DFT results

We ran r²SCAN, against HSE06's band edges on interstitial O in trigonal Ba2 Ca1 O3 (space group P-3m1) and found that its acceptor transition level relative to the valence band maximum is 2.35 eV and its energy separation between the deepest defect level and the nearest band edge is 1.32 eV.
We ran PBEsol on tetragonal Ir1 Zn4 (space group I4/m) and found that its magnetic moment is 0.0 μ_B/atom.
We ran r2SCAN on tetragonal As1 Ni8 (space group I4/mmm) and found that its ΔEf is 0.0 eV atom⁻¹.
When trigonal Ca1 Li2 O2 (space group P-3m1) is calculated with an estimate of Eu²⁺'s light (r²SCAN+U ΔSCF and a learned potential's force constants, scaled to measurement), the estimated Eem(Eu²⁺, 5d → 4f) is 1.75 eV.
We ran HSE06 on monoclinic Al2 Cu2 Se1 Te3 (space group C2) and found that its calculated VBM–CBM gap is 2.0 eV.
We ran r2SCAN on a cubic Al1 Nb6 Os1(210) slab (space group Pm-3) and found that its work function is 4.1 eV.
When an orthorhombic Hf1 Ni2 Si1(101) slab (space group Pnma) is calculated with r2SCAN, the r2SCAN E_ads(H2O, molecular) is -1.26 eV.
When orthorhombic Ge2 Li1 P3 (space group Cmc2_1) is calculated with G₀W₀@r²SCAN (with r²SCAN's spin-orbit coupling added), the calculated minimum direct band gap (G0W0+SOC) is 2.19 eV and the calculated offset of the smallest direct gap above the band gap in G0W0 with SOC is 0.39 eV.
We ran r²SCAN+rVV10 on a hexagonal Ta2 Te3(0001) slab (space group P6_3/mmc) and found that its γ_surf is 0.2 J/m^2.
We ran r2SCAN on interstitial H in Pt3Ge2 (space group Pnma) and found that its Eb of one added H atom is -0.74 eV, its partial atomic volume of a single added H atom is 4.6 Å³ and its change in total magnetic moment of the cell on adding one H atom is 0.00 μ_B.
When Mn6Co5Al (space group Cmmm) is calculated with r2SCAN, the magnetic moment is 2.1 μ_B/atom.
We ran r2SCAN on an orthorhombic C1 Cr1 V1(111) slab (space group P2_12_12) and found that its γ_surf is 2.6 J/m^2.